Simulation summary

beta-Hg by PBEsol => a-axis length 3.803 Å, unit-cell parameter c 3.329 Å, theoretical density 13.84 g cm⁻³, mean NN distance 3.162 Å [experiment: a = 3.995, c = 2.825 Å (77 K, X-ray diffraction), density 14.77 g/cm³ (β (tetragonal), 72 K, calculated from lattice constants)]
ordered Hf0.5Zr0.5Ge0.5Si0.5O4 (space group I-4, tetragonal), [001] axis strained uniaxially by -2.4% by PBEsol => a-axis length 4.816 Å, unit-cell parameter c 10.20 Å, theoretical density 6.999 g cm⁻³, mean NN distance 1.786 Å, shortest Zr nearest-neighbour distance 2.115 Å, maximum first-shell bond length around zirconium 2.255 Å
WTaS2Se2 (space group P3m1, trigonal), at 4 GPa by PBE+D3(BJ) => a-axis length 3.248 Å, unit-cell parameter c 11.92 Å, theoretical density 8.944 g cm⁻³, mean NN distance 2.465 Å, shortest Se nearest-neighbour distance 2.532 Å, maximum first-shell bond length around selenium 2.564 Å
ZrHfN (space group Cmmm, orthorhombic), [010] axis strained uniaxially by +1% by r²SCAN => a-axis length 7.510 Å, b-axis lattice constant 7.744 Å, unit-cell parameter c 3.269 Å, theoretical density 9.914 g cm⁻³, mean NN distance 2.244 Å, shortest N nearest-neighbour distance 2.226 Å
monoclinic ZrO2 (space group P21/c, monoclinic), [001] axis strained uniaxially by +1% by PBEsol => a-axis length 5.132 Å, b-axis lattice constant 5.194 Å, unit-cell parameter c 5.350 Å, theoretical density 5.824 g cm⁻³, mean NN distance 2.081 Å, shortest Zr nearest-neighbour distance 2.046 Å [experiment: ZrO2 (P21/c): a = 5.147, b = 5.204, c = 5.313 Å (X-ray powder diffraction, on the paper's own axes); unstrained ZrO2 (monoclinic, P21/c): density 5.73 g/cm³ (free from Hf)]
Al2AuInP4 (space group Pmm2, orthorhombic), [010] axis strained uniaxially by -2.4% by PBEsol => a-axis length 3.901 Å, b-axis lattice constant 7.429 Å, unit-cell parameter c 5.913 Å, theoretical density 4.745 g cm⁻³, mean NN distance 2.378 Å, shortest P nearest-neighbour distance 2.341 Å
ordered Sn0.5Si0.5O2 (space group P2, monoclinic) by PBEsol => a-axis length 5.752 Å, b-axis lattice constant 4.985 Å, unit-cell parameter c 9.319 Å, theoretical density 3.931 g cm⁻³, mean NN distance 1.716 Å, conventional-cell β 91.77 deg
MnSnN2 (space group P3m1), +0.75% biaxial strain in the (0001) plane by rev-vdW-DF2 => a-axis length 3.173 Å, unit-cell parameter c 6.835 Å, theoretical density 5.618 g cm⁻³, mean NN distance 1.936 Å, shortest N nearest-neighbour distance 1.831 Å, maximum first-shell bond length around nitrogen 1.882 Å
Co2AgAu (space group P-6m2), +1.5% uniaxial strain along [1-100] by PBEsol => a-axis length 2.737 Å, unit-cell parameter c 17.52 Å, theoretical density 12.49 g cm⁻³, mean NN distance 2.686 Å, shortest Co nearest-neighbour distance 2.682 Å, maximum first-shell bond length around cobalt 2.737 Å
ordered Mg0.25Cd0.125Zn0.625S (space group R3m, rhombohedral) by PBE => a-axis length 3.932 Å, unit-cell parameter c 77.41 Å, theoretical density 3.578 g cm⁻³, mean NN distance 2.384 Å
In2CaSi2 (space group P4mm, tetragonal) by PBEsol => a-axis length 4.349 Å, unit-cell parameter c 7.154 Å, theoretical density 3.999 g cm⁻³, mean NN distance 2.775 Å, shortest Si nearest-neighbour distance 2.686 Å, maximum first-shell bond length around silicon 3.168 Å
HfCaAs2 (space group R-3m, rhombohedral), biaxially strained by +1% in the (0001) plane by PBEsol => a-axis length 3.926 Å, unit-cell parameter c 20.00 Å, theoretical density 6.873 g cm⁻³, mean NN distance 2.767 Å, shortest Ca nearest-neighbour distance 2.916 Å, maximum first-shell bond length around calcium 2.916 Å
WSSe, 2D slab, uniaxially strained in-plane by +3%, normal to a shortest lattice vector by PBEsol => a-axis length 3.193 Å, b-axis lattice constant 5.717 Å, mean NN distance 2.445 Å, thickness between the outermost atoms 3.345 Å, shortest Se nearest-neighbour distance 2.522 Å, maximum first-shell bond length around selenium 2.553 Å
GaCoHf (space group P-62m, hexagonal) by PBEsol => a-axis length 6.836 Å, unit-cell parameter c 3.261 Å, theoretical density 11.60 g cm⁻³, mean NN distance 2.530 Å, shortest Hf nearest-neighbour distance 2.647 Å, maximum first-shell bond length around hafnium 2.913 Å
PdIrTi2Si4 (space group Pm, monoclinic), [010] axis strained uniaxially by +0.75% by r²SCAN => a-axis length 4.775 Å, b-axis lattice constant 3.926 Å, unit-cell parameter c 6.301 Å, theoretical density 7.238 g cm⁻³, mean NN distance 2.467 Å, shortest Ir nearest-neighbour distance 2.406 Å
Bi6TeSe5 (space group P3m1), +2% biaxial strain in the (0001) plane by PBE+D3(BJ) => a-axis length 4.338 Å, unit-cell parameter c 22.32 Å, theoretical density 8.109 g cm⁻³, mean NN distance 2.983 Å, shortest Te nearest-neighbour distance 3.068 Å, maximum first-shell bond length around tellurium 3.068 Å
graphite (C) (space group P63/mmc, hexagonal), biaxially strained by -1% in the (0001) plane by rev-vdW-DF2 => a-axis length 2.441 Å, unit-cell parameter c 6.625 Å, theoretical density 2.334 g cm⁻³, mean NN distance 1.409 Å, shortest C nearest-neighbour distance 1.409 Å, maximum first-shell bond length around carbon 1.409 Å [experiment: unstrained C (graphite (A9), P63/mmc): a = 2.461, c = 6.707 Å; unstrained C (hexagonal, P63/mmc): density 2.25 g/cm³ (293 K)]
Co2Si (space group P63/mmc, hexagonal), at 3 GPa by PBE => a-axis length 3.872 Å, unit-cell parameter c 4.865 Å, theoretical density 7.672 g cm⁻³, mean NN distance 2.301 Å [experiment: Co2Si (Pnma) at ambient pressure: density 7.28 g/cm³ (273 K)]
TiMoC (space group I-4m2), -1% biaxial strain in the (001) plane by PBE => a-axis length 4.224 Å, unit-cell parameter c 8.653 Å, theoretical density 6.704 g cm⁻³, mean NN distance 2.056 Å, shortest Mo nearest-neighbour distance 2.012 Å, maximum first-shell bond length around molybdenum 2.117 Å
NiPdPt2Si4 (space group Pm, monoclinic), biaxially strained by +1% in the (001) plane by PBEsol => a-axis length 5.495 Å, b-axis lattice constant 3.544 Å, unit-cell parameter c 5.830 Å, theoretical density 9.764 g cm⁻³, mean NN distance 2.374 Å, shortest Si nearest-neighbour distance 2.339 Å
VHfN2 (space group Pmmm, orthorhombic), biaxially strained by -2.25% in the (001) plane by PBE => a-axis length 3.029 Å, b-axis lattice constant 3.064 Å, unit-cell parameter c 4.413 Å, theoretical density 10.44 g cm⁻³, mean NN distance 2.154 Å, shortest N nearest-neighbour distance 2.154 Å
InCa2 (space group Pnma, orthorhombic), biaxially strained by +1% in the (001) plane by PBEsol => a-axis length 7.155 Å, b-axis lattice constant 5.364 Å, unit-cell parameter c 9.769 Å, theoretical density 3.454 g cm⁻³, mean NN distance 3.235 Å, shortest Ca nearest-neighbour distance 3.182 Å [experiment: InCa2 (Pnma): a = 7.275, b = 5.371, c = 9.99 Å (diffraction, on the paper's own axes)]
ordered PtGe0.5Si0.5 (space group Pmc21, orthorhombic), [001] axis strained uniaxially by +2.4% by PBEsol => a-axis length 3.625 Å, b-axis lattice constant 5.966 Å, unit-cell parameter c 5.795 Å, theoretical density 13.01 g cm⁻³, mean NN distance 2.441 Å, shortest Ge nearest-neighbour distance 2.497 Å
V2TiLiO6 (space group Cm, monoclinic) by PBEsol => a-axis length 12.37 Å, b-axis lattice constant 2.928 Å, unit-cell parameter c 5.850 Å, theoretical density 4.081 g cm⁻³, mean NN distance 1.928 Å, conventional-cell β 104.0 deg
InAl3P2As2 (space group R3m) by PBEsol => a-axis length 4.015 Å, unit-cell parameter c 78.61 Å, theoretical density 3.699 g cm⁻³, mean NN distance 2.416 Å, shortest In nearest-neighbour distance 2.500 Å, maximum first-shell bond length around indium 2.626 Å
ordered BaZr0.5Ti0.5O3 (space group P4mm, tetragonal) by PBEsol => a-axis length 5.730 Å, unit-cell parameter c 4.168 Å, theoretical density 6.185 g cm⁻³, mean NN distance 2.130 Å, shortest Ti nearest-neighbour distance 1.804 Å, maximum first-shell bond length around titanium 1.971 Å
WZrK2O6 (space group P4/mmm, tetragonal) by PBEsol => a-axis length 4.021 Å, unit-cell parameter c 8.151 Å, theoretical density 5.662 g cm⁻³, mean NN distance 2.128 Å
PtMn3O (space group P-4m2, tetragonal) by r²SCAN => a-axis length 3.989 Å, unit-cell parameter c 4.228 Å, theoretical density 9.279 g cm⁻³, mean NN distance 2.186 Å, shortest Mn nearest-neighbour distance 1.998 Å, maximum first-shell bond length around manganese 2.114 Å
NiCo2RuSi8 (space group P2/m, monoclinic), biaxially strained by -1.2% in the (100) plane by PBE => a-axis length 6.774 Å, b-axis lattice constant 3.785 Å, unit-cell parameter c 6.634 Å, theoretical density 5.200 g cm⁻³, mean NN distance 2.320 Å, shortest Co nearest-neighbour distance 2.281 Å
InGaAl3P5 (space group Imm2), -1.2% biaxial strain in the (010) plane by PBEsol => a-axis length 3.871 Å, b-axis lattice constant 3.954 Å, unit-cell parameter c 27.40 Å, theoretical density 3.329 g cm⁻³, mean NN distance 2.370 Å, shortest In nearest-neighbour distance 2.497 Å
Ni5TlF12 (space group Cmmm) by PBE+U => a-axis length 6.808 Å, b-axis lattice constant 6.892 Å, unit-cell parameter c 9.707 Å
B1 ZnO by r²SCAN => a-axis length 4.268 Å, theoretical density 6.951 g cm⁻³, mean NN distance 2.134 Å [experiment: a = 4.28 Å (NaCl type), density 6.91 g/cm³ (rock salt)]